DFT results

compound & symmetry & theory & remark & maximum zone-center phonon frequency (no LO-TO splitting) [1/cm] & measured \\
\hline
alpha-CsCl & Pm$\bar{3}$m, no. 221 & B3LYP & without LO-TO splitting & 70 & CsCl (Pm-3m): highest zone-centre phonon 101 cm⁻¹ (film, far-infrared transmission) \\
1T-TiSe$_{2}$ & P$\bar{3}$m1, no. 164 & LDA & without LO-TO splitting & 316 & - \\
calcite-type FeBO$_{3}$ & R$\bar{3}$c, no. 167 & PBE+D3 & D3 may have made this false; without LO-TO splitting & 1173 & - \\
ZrSnS$_{3}$ & Pnma, no. 62 & rVV10 & without LO-TO splitting & 319 & highest zone-centre phonon 331.5 cm⁻¹ (single crystal, 5 K, Raman) \\
ZrSiS & P4/nmm, no. 129 & PBE+D3 & without LO-TO splitting & 366 & highest zone-centre phonon 347 cm⁻¹ (tetragonal PbFCl-type, single crystal, 300 K, Raman spectroscopy) \\
gahnite (ZnAl$_{2}$O$_{4}$) & - & r2SCAN+rVV10 & without LO-TO splitting & 786 & highest zone-centre phonon 758 cm⁻¹ (single crystal, Raman) \\
Ruddlesden-Popper Sr2TiO4 & I4/mmm & PET-OMAD, harmonic, on a structure that the potential relaxed and DFT didn't & without LO-TO splitting & 543 & highest zone-centre phonon 578 cm⁻¹ (powder, Raman) \\
zircon-type YVO$_{4}$ & - & LAK & without LO-TO splitting & 906 & highest zone-centre phonon 891 cm⁻¹ (powder, FT-Raman) \\
zinc-blende GaSb & - & optB88-vdW & without LO-TO splitting & 210 & highest zone-centre phonon 226 cm⁻¹ (by Raman scattering, on a bulk sample) \\
spinel ZnFe2O4 & Fd-3m & r2SCAN+U, harmonic & without LO-TO splitting & 663 & highest zone-centre phonon 647 cm⁻¹ (spinel, 300 K, Raman spectroscopy) \\
cubic GaP & - & vdW-DF-cx & without LO-TO splitting & 354 & highest zone-centre phonon 366 cm⁻¹ (300 K, infrared reflectivity) \\
xenotime YPO4 & I41/amd & revPBE+D3 & without LO-TO splitting & 1027 & highest zone-centre phonon 1058 cm⁻¹ (Raman) \\
orthorhombic TbMnO$_{3}$ & - & rev-vdW-DF2 & without LO-TO splitting & 626 & highest zone-centre phonon 644.4 cm⁻¹ (orthorhombic perovskite, single crystal, 300 K, far-infrared reflectivity) \\
sellaite (MgF$_{2}$) & - & r2SCAN+D3 & without LO-TO splitting & 525 & highest zone-centre phonon 511.2 cm⁻¹ (rutile, single crystal, 300 K, Raman spectroscopy) \\
Be & P6$_{3}$/mmc, no. 194 & rVV10 & without LO-TO splitting & 715 & - \\
Cu$_{3}$N & Pm$\bar{3}$m, no. 221 & SCAN & without LO-TO splitting & 678 & Cu3N (cubic anti-ReO3, Pm-3m): highest zone-centre phonon 629.1 cm⁻¹ (film, FTIR reflectivity and transmissivity) \\
1T-ZrS2 & P-3m1 & PBEsol, harmonic, on the crystal relaxed again in that & without LO-TO splitting & 323 & highest zone-centre phonon 332.7 cm⁻¹ (1T trigonal (phase I), powder, Raman scattering) \\
SbSeI & Pnma, no. 62 & B3LYP & it relaxed far from the starting structure; without LO-TO splitting & 227 & SbSeI (Pnma): highest zone-centre phonon 206 cm⁻¹ (film, Raman scattering) \\
perovskite KMgF$_{3}$ & - & revPBE+D3 & without LO-TO splitting & 437 & highest zone-centre phonon 457 cm⁻¹ (at room temperature, by far-infrared reflectivity, on a single crystal) \\
hexagonal close-packed Zn & - & BLYP & it relaxed far from the starting structure; without LO-TO splitting & 69 & highest zone-centre phonon 4.57 THz (hcp, 80 K, Γ3+ mode) \\
anosovite-type Ta$_{3}$N$_{5}$ & - & revTPSS & without LO-TO splitting & 881 & Ta3N5 (orthorhombic Ta3N5, Cmcm): highest zone-centre phonon 910 cm⁻¹ (film, 300 K, Raman spectroscopy) \\
beta-Nb$_{3}$Br$_{8}$ & - & optB88-vdW & without LO-TO splitting & 297 & highest zone-centre phonon 310 cm⁻¹ (300 K, polarized Raman scattering) \\
skutterudite CoAs$_{3}$ & Im$\bar{3}$, no. 204 & revTPSS & without LO-TO splitting & 328 & - \\
K$_{3}$SbS$_{4}$ & Cmc2$_{1}$, no. 36 & vdW-DF3-opt2 & without LO-TO splitting & 357 & highest zone-centre phonon 390 cm⁻¹ (powder, Raman) \\
galena (PbS) & Fm$\bar{3}$m, no. 225 & HSE06 & without LO-TO splitting & 38 & highest zone-centre phonon 65 cm⁻¹ (at 300 K) \\
monoclinic ZnWO$_{4}$ & - & AM05 & without LO-TO splitting & 881 & highest zone-centre phonon 908 cm⁻¹ (wolframite, monoclinic, powder, 300 K, Raman scattering) \\
covellite CuS & P63/mmc & PBE+D3 & without LO-TO splitting & 450 & CuS (P63/mmc): highest zone-centre phonon 475 cm⁻¹ (film, Raman spectroscopy) \\
KPb2Cl5 & P21/c & rVV10 & without LO-TO splitting & 212 & - \\
Nb$_{2}$AlC MAX phase & P6$_{3}$/mmc, no. 194 & PBE & without LO-TO splitting & 633 & - \\
ZnTe & F-43m & B3LYP & without LO-TO splitting & 161 & highest zone-centre phonon 176.8 cm⁻¹ (inelastic neutron scattering at room temperature) \\
alpha-KYbW$_{2}$O$_{8}$ & - & BLYP & without LO-TO splitting & 887 & - \\
1T-PtS2 & P-3m1 & RPBE & it relaxed far from the starting structure; without LO-TO splitting & 318 & PtS2 (P-3m1): highest zone-centre phonon 343 cm⁻¹ (film, Raman) \\